ZnAs2 [P21/c] was studied in HSEsol, where its calculated VBM–CBM gap equals 0.88 eV. In experiments on ZnAs2 (P21/c), the band gap is 0.9 eV (298 K).

AgIO₃ [Pca2₁, No. 29] (on the r2SCAN+rVV10 structure) was studied in DD-r²SCANH with spin-orbit coupling, where its calculated VBM–CBM gap equals 4.55 eV. In the lab, AgIO3 (Pca21) shows a band gap of 3.4 eV (approximate value).

Within evGW0, 2H-WSe₂ (on the r2SCAN+rVV10 structure) is found to have a calculated VBM–CBM gap of 1.50 eV. Measurements on it find a band gap of 1.2 eV (2H).

the erbium cadmium sulfide Er₂CdS₄ [Fd3̄m, No. 227] was studied in LAK (remark: 4f levels left out), where its calculated VBM–CBM gap equals 1.95 eV. When Er2CdS4 (Fd-3m) is measured, the band gap is 1.8 eV (spinel).

Within LC-ωPBE, Tl3TaS4 [I-43m] (on the r2SCAN+rVV10 structure) is found to have a calculated VBM–CBM gap of 7.68 eV. Measurements on it find a band gap of 2.6 eV.

DyVO4 [I41/amd] was studied in HSEsol (remark: 4f levels left out), where its calculated VBM–CBM gap equals 4.58 eV. In experiments on it, the band gap is 3.65 eV (powder, diffuse reflectance).

Within AM05, zinc-blende BeTe is found to have a calculated VBM–CBM gap of 1.92 eV. As measured, it has a band gap of 2.7 eV (zincblende).

Within HSE06 hybrid DFT, Rb₃Ta₂AsS₁₁ [Cc, No. 9] (on the r2SCAN+rVV10 structure) is found to have a calculated VBM–CBM gap of 2.78 eV. Measurements on Rb3Ta2AsS11 (Cc) find an optical gap of 2.21 eV (powder, electronic absorption spectroscopy).

Within B3LYP, inyoite (CaB₃O₃(OH)₅·4H₂O) is found to have a calculated VBM–CBM gap of 6.92 eV.

EuCdGeS4 [Ama2] was studied in B3LYP, where its calculated VBM–CBM gap equals 2.53 eV. When it is measured, the band gap is 2.5 eV.

Within DD-r²SCANH with spin-orbit coupling, the calcium iodide CaI₂ [P3̄m1, No. 164] (on the r2SCAN+rVV10 structure) is found to have a calculated VBM–CBM gap of 5.42 eV. Experiment gives it a band gap of 6.0 eV.

the potassium sulfide K₂S [Fm3̄m, No. 225] was studied in revPBE, where its calculated VBM–CBM gap equals 2.42 eV.

cubic spinel CdCr₂O₄ was studied in optB88-vdW, where its calculated VBM–CBM gap equals 1.36 eV.

Within r²SCAN0, Hg₃AsS₄Cl [P6₃mc, No. 186] (on the r2SCAN structure) is found to have a calculated VBM–CBM gap of 3.18 eV. Measurements on Hg3AsS4Cl (P63mc) find a band gap of 2.41 eV (optical absorption).

Within G0W0 from r²SCAN, the erbium bismuth tungsten oxide ErBiW₂O₉ [Pnma, No. 62] (on the r2SCAN structure) (remark: 4f levels left out) is found to have a calculated VBM–CBM gap of 4.73 eV.

Within r2SCAN meta-GGA, ferroelectric LiNbO3 [R3c] is found to have a calculated VBM–CBM gap of 4.00 eV. Experiment gives it a band gap of 4.0 eV (trigonal).